anatase hafnium(IV) oxide by vdW-DF → average volume per atom 14.6 A^3/atom [observed: HfO2 (P21/c): volume 11.53 Å³/atom (diffraction)]
HgZn2Te3 [P3m1] by DFT-PBEsol → average volume per atom 30.1 A^3/atom
TaPdGe [P4/nmm] by r²SCAN+rVV10 → average volume per atom 16.7 A^3/atom
CsCl-type ruthenium monoaluminide, under uniaxial strain of -1.5% in the [001] direction by DFT (LDA) → average volume per atom 12.9 A^3/atom [observed: unstrained RuAl (Pm-3m): volume 13.39 Å³/atom (diffraction)]
TiGe [F-43m] by DFT-r2SCAN → average volume per atom 24.7 A^3/atom
B2 NiMn [Pm-3m] by DFT-PBE → average volume per atom 12.4 A^3/atom [observed: volume 13.23 Å³/atom (diffraction)]
Zr4CP4 [I4/mmm], -0.75% biaxial strain in the (001) plane by SevenNet-0 (machine-learned potential) → average volume per atom 24.6 A^3/atom
RuIrO4 [Cmmm], (010)-plane biaxial strain: -0.8% by DFT-r2SCAN → average volume per atom 10.5 A^3/atom
KRbPt2O3 [R-3m] by CHGNet 0.3.0 (machine-learned potential) → average volume per atom 30.0 A^3/atom
Na3As (trisodium arsenide) [Fm-3m], under uniaxial strain of -1.5% in the [110] direction by DFT-r2SCAN → average volume per atom 22.1 A^3/atom [observed: unstrained Na3As (P63/mmc): volume 25.17 Å³/atom (diffraction)]
Pb2HfNbO6 [I4mm], under an applied pressure of 5 GPa by DFT-PBEsol → average volume per atom 13.3 A^3/atom
BC8 elemental silicon, (001)-plane biaxial strain: -2% by EDIP (force field) → average volume per atom 18.5 A^3/atom [observed: unstrained Si (Ia-3): volume 18.26 Å³/atom (diffraction)]
Mg2SnSiO6 [R3], (0001)-plane biaxial strain: +1.5% by DFT-r2SCAN → average volume per atom 10.2 A^3/atom
ZnMnSeS [P3m1], (0001)-plane biaxial strain: -0.8% by DFT-PBE → average volume per atom 22.7 A^3/atom
wurtzite InAs [P63mc] by PBEsol+D3(BJ) → average volume per atom 27.7 A^3/atom [observed: InAs (F-43m): volume 27.79 Å³/atom (diffraction)]
cubic lanthanum aluminium oxide by DFT-PBE → average volume per atom 11.1 A^3/atom [observed: volume 11.11 Å³/atom (diffraction)]
InGaSe2 [P-6m2] by r²SCAN+D3(BJ)-ATM → average volume per atom 27.2 A^3/atom
ScInAl2O6 [P-3m1], under an applied pressure of 3 GPa by DFT-PBEsol → average volume per atom 10.5 A^3/atom
GeSiO4 [P21/c] by DFT-r2SCAN → average volume per atom 7.9 A^3/atom
Pb2SnTiO6 [P4/mmm], under an applied pressure of 6 GPa by PET-OMAD-S (machine-learned potential) → average volume per atom 12.4 A^3/atom
Ge3Si [Cm] by DFT-PBE → average volume per atom 22.9 A^3/atom
NbMoSe2Te2 [P-6m2] by PBE+D3(BJ) → average volume per atom 22.4 A^3/atom
MgZn3S4 [Pm], Pm-type order, 42% pairs of dissimilar atoms by SevenNet-l3i5+D3(BJ) (machine-learned potential) → average volume per atom 20.2 A^3/atom
Nb3V3GaGe [R3] by DFT-PBE → average volume per atom 15.5 A^3/atom
BaBrI [P3m1] by optB88-vdW → average volume per atom 45.7 A^3/atom
Mo3WS8 [Imm2], +1.5% biaxial strain in the (010) plane by DFT (LDA) → average volume per atom 17.3 A^3/atom
Au5HCl4 [I4/mmm] by r²SCAN+D3(BJ) → average volume per atom 23.6 A^3/atom
Ni2Si [Pnma], +3% biaxial strain in the (001) plane by DFT-PBEsol → average volume per atom 11.0 A^3/atom [observed: unstrained Ni2Si (Pnma): volume 10.87 Å³/atom (diffraction)]
LaYSc2O6 [R32], under an applied pressure of 8 GPa by SevenNet-0 (machine-learned potential) → average volume per atom 12.5 A^3/atom
Lu2Si2O7 (lutetium disilicate) [C2/m], under uniaxial strain of -2.4% in the [100] direction by PET-OMat-S (machine-learned potential) → average volume per atom 12.6 A^3/atom [observed: unstrained Lu2Si2O7 (C2/m): volume 12.51 Å³/atom (293 K, diffraction)]
SnSi2O6 [C222] by DFT-PBE → average volume per atom 16.5 A^3/atom
TaPtSe4 [P2/m] by r²SCAN+D3(BJ) → average volume per atom 22.7 A^3/atom